{"compound": "BaOsF₆", "space_group": "R3̄m, #166", "system": "(112̄0) surface, slab thickness = 3.8 Å", "method": "r2SCAN+rVV10", "ionisation energy [eV]": 5.14}
{"compound": "ScGeBiTe₄", "space_group": "R3m, #160", "system": "free-standing 2D crystal, 1 layer thick", "method": "HSE", "remark": "doubtful", "ionisation energy [eV]": 6.07}
{"compound": "CsK₂Sb", "space_group": "Fm3̄m, #225", "system": "(110) surface, slab thickness = 6.0 Å", "method": "HSEsol", "ionisation energy [eV]": 2.12, "lab value": "CsK2Sb (Fm-3m): ionisation energy 2.1 eV (film)"}
{"compound": "rock-salt SrS", "space_group": "Fm3̄m, #225", "system": "(110) surface, slab thickness = 6.3 Å", "method": "HSE", "ionisation energy [eV]": 4.29}
{"compound": "GeO", "space_group": "Pmn2₁, #31", "system": "free-standing 2D crystal, 2 layers thick", "method": "HISS", "ionisation energy [eV]": 6.02}
{"compound": "Ba2H3I", "space_group": "P-3m1", "system": "(11-20) surface, 11.1 Å film", "method": "GGA-PBEsol", "ionisation energy [eV]": 3.59}
{"compound": "BeHg4Te5", "system": "(010) film, about 9 Å thick (on the ordered crystal's own axes), with Se for the outermost Te", "method": "GAM", "ionisation energy [eV]": 5.12}
{"compound": "LuH2O2Cl", "space_group": "P21/m", "system": "(010) surface, 5.2 Å film", "method": "r²SCAN", "ionisation energy [eV]": 7.58}
{"compound": "YHOSe", "space_group": "P2₁/m, #11", "system": "(010) surface, slab thickness = 9.9 Å", "method": "r2SCAN+D3(BJ)", "ionisation energy [eV]": 5.03}
{"compound": "Sn₂Se₃S", "system": "free-standing 2D crystal", "method": "GGA-PBEsol", "ionisation energy [eV]": 6.08}
{"compound": "BaN₆", "space_group": "P2₁/m, #11", "system": "(010) surface, slab thickness = 10.8 Å", "method": "rev-vdW-DF2", "ionisation energy [eV]": 5.42}
{"compound": "TeSe2", "space_group": "C2", "system": "sheet, 3 layers", "method": "HISS", "ionisation energy [eV]": 5.86}
{"compound": "Li₄SeO₅", "space_group": "C2/c, #15", "system": "(001) surface, slab thickness = 15.5 Å", "method": "HSE", "ionisation energy [eV]": 6.63}
{"compound": "Li₂CaBr₄", "space_group": "C2/m, #12", "system": "(110) surface, slab thickness = 16.2 Å", "method": "HSE", "ionisation energy [eV]": 7.82}
{"compound": "CuBO₂", "space_group": "I4̄2d, #122", "system": "(110) surface, slab thickness = 12.2 Å", "method": "r2SCAN+D3(BJ)-ATM", "ionisation energy [eV]": 4.78}
{"compound": "B₄CO₄", "system": "(110)-oriented slab, about 12 Å thick, orientation given in the ordered crystal's axes, with sulfur in place of the outermost oxygen", "method": "HISS", "ionisation energy [eV]": 7.36}
{"compound": "UNI", "space_group": "P4/nmm", "system": "sheet, 1 layer", "method": "HSE06+D3(BJ)", "ionisation energy [eV]": 4.88}
{"compound": "K₃In₂Br₅", "space_group": "I4/mmm, #139", "system": "(110) surface, slab thickness = 13.0 Å", "method": "GGA-PBEsol", "ionisation energy [eV]": 4.48}
{"compound": "ilmenite-type ZnSnO₃", "system": "(112̄0) surface, slab thickness = 10.6 Å", "method": "GGA-PBEsol", "remark": "doubtful: the cell isn't fully relaxed", "ionisation energy [eV]": 7.05}
{"compound": "MgPb2Sn2S5", "space_group": "R3m", "system": "(11-20) surface, 6.0 Å film", "method": "r2SCAN+SOC", "ionisation energy [eV]": 4.63}
{"compound": "Li₂BrI", "space_group": "I4̄2d, #122", "system": "(110) surface, slab thickness = 6.4 Å", "method": "GGA-PBEsol", "ionisation energy [eV]": 6.57}
{"compound": "TiSnPt₂Se₈", "space_group": "Cm, #8", "system": "free-standing 2D crystal, 3 layers thick", "method": "rVV10", "remark": "doubtful: the reference from which the result counts may be unsound", "ionisation energy [eV]": 5.42}
{"compound": "Li₂TeF₆", "space_group": "P3̄1m, #162", "system": "(101̄1) surface, slab thickness = 9.6 Å", "method": "DFT-LDA", "ionisation energy [eV]": 7.51}
{"compound": "SrMg₂H₆", "space_group": "P3̄1m, #162", "system": "(101̄1) surface, slab thickness = 10.0 Å", "method": "GGA-PBEsol", "ionisation energy [eV]": 5.23}